1. InGaSe₃ in I4/mcm: PBEsol V/N 23.2 Å3/atom
2. L12 ScIn₃: PBEsol V/N 22.1 Å3/atom [experiment: volume 22.18 Å³/atom (diffraction)]